Task: estimate the r²SCAN result for CoFe3Ta2 (R-3m).
Answer: volume 13 Å³/atom

Q: What does r²SCAN give for IrSnTi6 (Pm-3)?
A: The volume is 17 Å³/atom.

Task: estimate the r²SCAN result for F6IrNa (C2/m).
Answer: volume 16 Å³/atom

Task: estimate the r²SCAN result for BaAuGe (P213).
Answer: volume 28 Å³/atom

Q: What does r²SCAN give for K4La3InO8 (R-3m)?
A: The volume is 18 Å³/atom.

Task: estimate the r2SCAN+rVV10 result for GdKMgTe3 (Cmcm).
Answer: volume 34 Å³/atom

Task: estimate the r²SCAN result for Ba2Ga3Pd4Sn (P-4m2).
Answer: volume 22 Å³/atom

Q: What does r²SCAN give for HLaO5S (P2_1/c)?
A: The volume is 12 Å³/atom.

Q: What does r²SCAN give for KHCO2 (Cmcm)?
A: The volume is 14 Å³/atom.

Q: What does r2SCAN+U give for Br6CsPuTl2 (P2_1/c)?
A: The volume is 41 Å³/atom.

Task: estimate the r²SCAN result for ErCuAl (P-62m).
Answer: volume 18 Å³/atom

Q: What does r2SCAN+U give for CuFe4La3O15Sr2 (R-3m)?
A: The volume is 12 Å³/atom.

Q: What does r2SCAN+rVV10 give for AgBr5Hg2 (Cm)?
A: The volume is 29 Å³/atom.

Task: estimate the r2SCAN+rVV10 result for CaRhBi2 (Cmcm).
Answer: volume 25 Å³/atom

Q: What does r²SCAN give for ordered IrGe0.25Si0.75 (Pm)?
A: The volume is 15 Å³/atom.

Task: estimate the r2SCAN+rVV10 result for BaCuNpSe4 (P2_1/m).
Answer: volume 25 Å³/atom

Q: What does r2SCAN+rVV10 give for C11H16Cl2CuN4 (P-1)?
A: The volume is 9 Å³/atom.

Q: What does r2SCAN+U give for OTi (Pm)?
A: The volume is 11 Å³/atom.
Experimentally, OTi (Fm-3m) has a volume of 9.11 Å³/atom (diffraction).

Q: What does r2SCAN+rVV10 give for BaAgScTe3 (Cmcm)?
A: The volume is 30 Å³/atom.

Task: estimate the r2SCAN+rVV10 result for FrTlBr2 (R-3m).
Answer: volume 42 Å³/atom

Task: estimate the r2SCAN+rVV10 result for Ba(OH)I·4H2O (P-1).
Answer: volume 12 Å³/atom
Experiment gives it a volume of 12.29 Å³/atom (diffraction).

Task: estimate the r2SCAN+rVV10 result for ordered Cs0.8K0.2At (I4/mmm).
Answer: volume 58 Å³/atom

Task: estimate the r²SCAN result for Cu5Rh3 (Cmmm).
Answer: volume 13 Å³/atom

Q: What does r²SCAN give for Nb4PtTa (P2_1/m)?
A: The volume is 17 Å³/atom.

Q: What does r2SCAN+rVV10 give for Cs3RbOCl2 (Immm)?
A: The volume is 37 Å³/atom.

Task: estimate the r2SCAN+rVV10 result for ClI5Tl6 (C2/m).
Answer: volume 40 Å³/atom

Task: estimate the r2SCAN+rVV10 result for Cl4I2Tl2Zr (C2/m).
Answer: volume 32 Å³/atom

Task: estimate the r2SCAN+U result for potassium red bronze (KMo3O9).
Answer: volume 14 Å³/atom
Experiment gives it a volume of 13.59 Å³/atom (diffraction).

Q: What does r²SCAN give for palladinite (OPd)?
A: The volume is 13 Å³/atom.
As measured, it has a volume of 12.23 Å³/atom (diffraction).

Task: estimate the r²SCAN result for Ce2Np3P6Pa (C2/m).
Answer: volume 24 Å³/atom

Q: What does r2SCAN+rVV10 give for As2Cs3Ga (P2_1/c)?
A: The volume is 39 Å³/atom.
In experiments on it, the volume is 40.30 Å³/atom (diffraction).

Q: What does r²SCAN give for FePt4 (I4/m)?
A: The volume is 15 Å³/atom.